Simulation summary

Task: estimate the r2SCAN result for Sn substituting for Ge (site 2 of 2) in BeZnGe2N4 in I-4 (1 in 10).
Answer: calculated width of the largest electronic gap close to EF 2.646 eV and calculated E_LUMO − E_HOMO 2.646 eV

Q: What does HSE06+D3(BJ) give for Zr on the Nb site (site 1 of 2) in triclinic niobium trisulphide (substitution level 1/8)?
A: The calculated width of the largest electronic gap close to EF is 0.347 eV and the calculated E_LUMO − E_HOMO is 0.000 eV.
Measurements on undoped NbS3 (P-1) find a band gap of 1.0 eV (photoconduction edge).